Calculated properties

With PBE+D3(BJ), we obtain for Ga3Al3As5Sb (Cm, monoclinic) a formation energy per atom of -0.31 eV/atom. With PBEsol+U, we obtain for smithsonite (zinc carbonate) (R-3c, rhombohedral) a calculated minimum direct band gap of 4.933 eV. Calculations on Sr2ZrRuO6 (I4/m, tetragonal) with r²SCAN+rVV10 (remark: doubtful: the average over energy may be far from the value at the Fermi level itself, and can even change the other way) yield an electronic density of states near the Fermi level (within about 0.2 eV) of 0.276 states/eV per atom. With DFT (PBE), we obtain for 4H-silicon carbide (P63mc, hexagonal) (-1.2% (0001) biaxial strain) a volume per atom of 10.3 A^3/atom. When unstrained SiC (51-layer polytype, R3m) is measured, the volume is 10.34 Å³/atom (diffraction). Calculations on a nanosheet of ordered Sn0.375Ge0.625S0.5Se0.5 with hybrid DFT (HSE06) (remark: doubtful) yield a conduction band minimum below the vacuum level of 3.77 eV. Calculations on ordered Ga0.25Al0.75P0.75As0.25 (R3m, rhombohedral) (under uniaxial strain of +3% in the [0001] direction) with GFN1-xTB (tight binding) yield a strain-induced change in total energy of 6.868 meV per atom and a uniaxial stress (tension positive) of 3.352 GPa. With PET-MAD-S 1.6 (machine-learned potential), we obtain for SiGe2C (P-4m2) (+1.5% uniaxial strain along [100]) a lowest zone-center optical phonon frequency (negative if imaginary) of 143.0 cm-1. With MACE-MPA-0 (machine-learned potential), we obtain for PtPd2Ni3Si3 (Pm, monoclinic) (-2% (001) biaxial strain) a strain-induced change in total energy of 5.973 meV per atom and a ⟨σ_∥⟩ (tension positive) of -3.734 GPa. With DFT (PBEsol), we obtain for HfZrTiSe6 (P3m1, trigonal) a volume per atom of 20.4 A^3/atom. With CHGNet 0.3.0 (machine-learned potential), we obtain for TiTa (Cmmm, orthorhombic) (uniaxial strain ∥ [100]: +2.4%, transverse dimensions constant) (remark: without LO-TO splitting) a top zone-centre optical mode of 132 cm-1. Calculations on MnNiF4 (Cmmm, orthorhombic) with vdW-DF-C09 (remark: doubtful) yield an electron band mass of 2.45 m_0. Calculations on Zn2AsF (R3m, rhombohedral) (at p = 10 GPa) with DFT (PBEsol) yield a cell length a of 4.129 angstrom, a c-axis lattice parameter of 11.37 angstrom, a mass density of 6.666 g/cm3, a mean NN distance of 2.181 angstrom, a smallest first-neighbour distance of arsenic of 2.372 angstrom and a longest As–neighbour distance in the first coordination sphere of 2.401 angstrom. Calculations on zincblende gallium arsenide (F-43m, cubic) (strained +4.5% in shear between [110] and [001]) with GFN1-xTB (tight binding) (remark: without LO-TO splitting) yield a top zone-centre optical mode of 222 cm-1. As measured, unstrained GaAs (F-43m) has a highest zone-centre phonon of 269.1 cm⁻¹ (polycrystal, 295 K, micro-Raman). Calculations on ordered GaP0.25As0.75 (Pmm2, orthorhombic) with PBE0 yield a calculated band gap of 2.40 eV. Experiment gives GaP0.25As0.75 (alloy, F-43m) a band gap of 1.72 eV (film, photoluminescence). Calculations on ordered Sn0.3Si0.7 (I-4m2, tetragonal) with DFT (r2SCAN) yield a volume per atom of 24.0 A^3/atom. Calculations on ordered CaZr0.5Ti0.5O3 (Fm-3m, cubic) with DFT (PBEsol) yield a formation energy per atom of -3.20 eV/atom. With DFT (PBE), we obtain for Re3B (Cmcm, orthorhombic) (under uniaxial strain of -0.8% in the [100] direction) a longest Re–neighbour distance in the first coordination sphere of 2.246 angstrom and a strain averaged over the two transverse directions of 0.262 %. With EAM (force field), we obtain for fcc titanium (-3% (110) biaxial strain) a volume per atom of 17.2 A^3/atom. In experiments on unstrained Ti (P63/mmc), the volume is 17.66 Å³/atom (diffraction). With optB88-vdW, we obtain for hcp Ag (P63/mmc) (-1.2% biaxial strain in the (10-10) plane) a volume per atom of 17.4 A^3/atom. In the lab, unstrained Ag (P63/mmc) shows a volume of 17.81 Å³/atom (diffraction). With DFT (PBEsol), we obtain for MoCrC2 (P63/mmc, hexagonal) ((0001) plane strained biaxially by -3%, remaining dimensions unchanged) a strain-induced change in total energy of 45.53 meV per atom and a ⟨σ_∥⟩ (tension positive) of -28.01 GPa. With DFT (r2SCAN), we obtain for NaSn2As2 (R-3m) (+1.5% biaxial strain in the (0001) plane) a volume per atom of 26.4 A^3/atom. When unstrained NaSn2As2 (R-3m) is measured, the volume is 25.55 Å³/atom (diffraction). With DFT (PBEsol), we obtain for ZrVTe8 (P422, tetragonal) (under uniaxial strain of +0.5% in the [110] direction) a strain averaged over the two transverse directions of -0.108 %. Calculations on InB2N3 (Cmcm) (at 4 GPa) with r²SCAN+rVV10 yield a calculated minimum direct band gap of 0.742 eV. With DFT (PBEsol), we obtain for MgNiTi2O6 (R3, rhombohedral) (+1% (0001) biaxial strain) (remark: doubtful) a calculated band gap of 1.10 eV.